With LDA, we obtain for TlAsTe2 (R3m) a min. optical phonon freq. at Γ (imag. as negative) of 48.88 cm^-1. With HSE, we obtain for ordered Sn0.75Ge0.25C (No. 38) (remark: doubtful: it includes the strain energy of another functional's geometry) a ΔH_mix relative to GeC (P42/mnm) and SnC (P42/mnm) of 46.59 meV/atom. With PET-OMAD-S (machine-learned potential), we obtain for Ag2LiSbTe4 (I-42m) a polycrystalline shear modulus in the Voigt-Reuss-Hill approximation of 13.02 GPa, a Hill Young's modulus EH of 34.83 GPa, an elastic tensor component C11 of 45.71 GPa, an elastic tensor component C12 of 28.38 GPa, an elastic tensor component C13 of 30.78 GPa and an elastic tensor component C33 of 50.27 GPa. With vdW-DF-cx, we obtain for RbZnAs (No. 194) a formation enthalpy of -0.48 eV atom⁻¹. Calculations on Zr3NiN (No. 63) with PET-OMat-S (machine-learned potential) yield an average volume per atom of 16.3 A^3/atom. Calculations on Ta2NiSi2 (No. 71) with AM05 yield a computed VBM–CBM gap of 0.00 eV. Calculations on chalcopyrite CuGaTe2 (I-42d) (-1.5% uniaxial strain along [110]) with GGA-PBEsol yield a strain energy Es of 1.420 meV/atom and a tension-positive uniaxial stress of -1.139 GPa. With PET-OMat-S (machine-learned potential), we obtain for AlPtNiZn (No. 119) an elastic tensor component C44 of 83.87 GPa, a Poisson's ratio from the Hill-averaged bulk and shear moduli of 0.330, a polycrystalline longitudinal sound velocity of 4.872 km s⁻¹, a polycrystalline shear wave velocity of 2.454 km s⁻¹ and a Debye temperature from elastic constants of 345.0 K. Calculations on MoPt2Ni2 (C2/m) with r²SCAN yield a volumetric mass density of 14.99 g cm⁻³, a mean nearest-neighbour distance of 2.596 Å, a unit-cell parameter a of 8.289 Å, a lattice parameter b of 3.737 Å, a c-axis lattice parameter of 5.952 Å and an interaxial angle β in the conventional cell of 133.5 °. Calculations on MgAg2SiTe4 (No. 82) with HISS (remark: without LO-TO splitting) yield a highest-frequency Γ mode without LO–TO splitting of 364 cm^-1. Calculations on Ti3MoRu2 (No. 123) with GGA-PBEsol yield a bulk modulus of 217 GPa. Calculations on ordered In0.75Ga0.25P0.25Sb0.75 (No. 160) with GGA-PBEsol (remark: without LO-TO splitting) yield a highest-frequency Γ mode without LO–TO splitting of 296 cm^-1. Calculations on Zr2TiMoN4 (No. 139) with mBEEF (remark: doubtful: it includes the strain energy of another functional's geometry) yield a formation enthalpy of -1.36 eV atom⁻¹. Calculations on Sc2NiAl8 (No. 123) with LDA yield a density of states within about 0.4 eV of the Fermi energy of 0.311 states/eV per atom. Calculations on hexagonal zinc telluride (No. 186) ((11-20) biaxial strain, ε = +1%) with bond-order (force field) yield an average volume per atom of 27.7 A^3/atom. In experiments on unstrained ZnTe (P63mc), the volume is 27.59 Å³/atom (diffraction). With r²SCAN, we obtain for Sc2In2N (No. 166) an average volume per atom of 19.0 A^3/atom. Calculations on w-BN (P63mc) (+1.5% shear strain between [11-20] and [1-100]) with DD-r2SCANH yield a computed minimum vertical band gap of 10.89 eV. Experimentally, BN (hexagonal (layered), P63/mmc) has a smallest direct gap of 6.42 eV (film, 300 K, photocurrent excitation spectroscopy). Calculations on ordered PbZr0.5Ti0.5O3 (No. 8) ((010) plane strained biaxially by -4.5%, remaining dimensions unchanged) with HISS (remark: without LO-TO splitting) yield a highest-frequency Γ mode without LO–TO splitting of 880 cm^-1. With PET-OMAD-S (machine-learned potential), we obtain for W3V (No. 123) an average volume per atom of 15.0 A^3/atom. With DD-RSH-CAM, we obtain for CsGaF4 (No. 123) a computed minimum vertical band gap of 12.04 eV. With r2SCAN+rVV10+SOC, we obtain for ordered PbSe0.75Te0.25 (No. 12) an average volume per atom of 30.0 A^3/atom. With rev-vdW-DF2, we obtain for Zr2CuZn6 (No. 191) (using the Zr2AgZn6 cell parameters) a density of states within about 0.2 eV of the Fermi energy of 0.596 states/eV per atom. With r²SCAN, we obtain for In2BiSbSe4 (No. 10) an average volume per atom of 27.8 A^3/atom. With r²SCAN, we obtain for TaPt5 (No. 10) a unit-cell parameter a of 3.937 Å, a lattice parameter b of 4.014 Å, a c-axis lattice parameter of 6.223 Å, a volumetric mass density of 20.58 g cm⁻³, a mean nearest-neighbour distance of 2.735 Å and an average distance from Ta to its 12 nearest neighbors of 2.772 Å. With r2SCAN+SOC, we obtain for Y2BiSbS6 (No. 6) (remark: doubtful) a harmonic average of the effective mass of holes over crystal directions of 0.760 m0. With GGA-PBEsol, we obtain for B19 VPt (No. 51) (uniaxial [010] strain of +1.6%, laterally clamped) a min. optical phonon freq. at Γ (imag. as negative) of 91.81 cm^-1. Calculations on Tl2ZrCl4IBr (No. 8) ((001) biaxial strain, ε = +1.5%) with DD-r2SCANH yield a computed VBM–CBM gap of 4.51 eV. With GGA-PBEsol, we obtain for Al2S3 (dialuminum trisulfide) (No. 9) a static dielectric constant of 8.1. With r²SCAN, we obtain for In6As5Sb (No. 25) a min. optical phonon freq. at Γ (imag. as negative) of 37.60 cm^-1, an average lattice thermal conductivity at room temperature of 14.19 W m-1 K-1 and a direction-averaged lattice contribution to the thermal conductivity at room temperature with every element isotopically pure of 14.22 W m-1 K-1. Calculations on Be2RuH6 (No. 225) with PET-OMAD-S (machine-learned potential) yield a formation enthalpy of -0.01 eV atom⁻¹. With GGA-PBEsol, we obtain for ZrPtSn (No. 216) a min. optical phonon freq. at Γ (imag. as negative) of 167.9 cm^-1, an average lattice thermal conductivity at room temperature of 16.75 W m-1 K-1 and a direction-averaged lattice contribution to the thermal conductivity at room temperature with every element isotopically pure of 17.59 W m-1 K-1. With r²SCAN, we obtain for InGaAl2N3As (Cm) (remark: without LO-TO splitting) a highest-frequency Γ mode without LO–TO splitting of 636 cm^-1.